First-principles data

| Crystal | Symmetry | Case | Method | Remark | Result | measured |
|---|---|---|---|---|---|---|
| orthorhombic CCaO3 | Pnma, #62 | +2% biaxial strain in the (010) plane | PBE+D3(BJ) | - | harmonic average of the effective mass of holes over crystal directions 2.969 m₀ | - |
| rhombohedral O6Pb2SnZr | R3m, #160 | -1.6% biaxial strain in the (0001) plane | DFT-PBE | - | electron effective mass m* 0.34 m₀ | - |
| monoclinic LaO6SbTi2 | Cm, #8 | at 4 GPa | DFT-PBEsol | - | maximum distance from Sb to its first-shell neighbors 2.210 Å; dilatation ΔV/V -3.099 % | - |
| rhombohedral GaN5Sc4 | R-3m, #166 | - | PET-OMAD-S (machine-learned potential) | - | B0 193 GPa | - |
| orthorhombic MoTi | Cmmm, #65 | +2% uniaxial strain along [001] | DFT (LDA) | - | minimum optical phonon frequency ω_min at the Γ point (imaginary modes negative) 181.0 cm^-1 | - |
| monoclinic C2GeSn | Cm, #8 | +1% biaxial strain in the (001) plane | HSE06@PBE | - | theoretical energy band gap 2.66 eV | - |
| rhombohedral ClNSr2 | R-3m, #166 | +2% biaxial strain in the (0001) plane | CHGNet 0.3.0+D3(BJ) (machine-learned potential) | - | average volume per atom 23.1 A^3/atom | unstrained ClNSr2 (R-3m): volume 22.81 Å³/atom (diffraction) |
| Mg10AlAs | Amm2 | +2.4% uniaxial strain along [010] | MACE-MPA-0 (machine-learned potential) | - | strain energy 0.881 meV per atom; stress along the uniaxial loading direction (positive for tension) 0.475 GPa | - |
| tetragonal CdS4Sc2 | I-4, #82 | on the lattice of CdAl2S4 | WC | - | theoretical minimum direct energy gap 2.389 eV | unstrained CdS4Sc2 (spinel, Fd-3m): band gap 2.3 eV |
| MnFeNi | Imm2 | -1.2% biaxial strain in the (001) plane | vdW-DF-cx | doubtful | Fermi velocity averaged over the Fermi surface 2.205 10⁵ m/s | - |
| AgIn | P4/mmm | +1.2% biaxial strain in the (001) plane | DFT-PBE | - | minimum optical phonon frequency ω_min at the Γ point (imaginary modes negative) 75.91 cm^-1 | - |
| rhombohedral NaS2Yb | R-3m, #166 | -2% uniaxial strain along [0001] | DFT-r2SCAN | - | mean strain normal to the load axis 0.370 % | - |
| monoclinic GaIn2N3 | Cm, #8 | -0.5% biaxial strain in the (010) plane | DFT-PBEsol | - | length of lattice vector a 12.55 Å; cell parameter along the b axis 3.418 Å; cell parameter along the c axis 8.068 Å; ρ_calc 6.779 g/cm^3; mean nearest-neighbour distance 2.027 Å; shortest center-to-vertex distance in the In coordination polyhedron 2.113 Å | - |
| tetragonal Bi2Nb2O9Pb | I4/mmm, #139 | at 8 GPa | PBE+D3(BJ) | - | dilatation ΔV/V -5.944 % | - |
| monoclinic Co3Fe4Mn | Pm, #6 | - | PET-OMat-S (machine-learned potential) | - | average volume per atom 11.5 A^3/atom | - |
| monoclinic GeO7SiY2 | Cm, #8 | - | DFT-PBEsol | without LO-TO splitting | highest optical phonon frequency at Γ 1010 cm^-1 | - |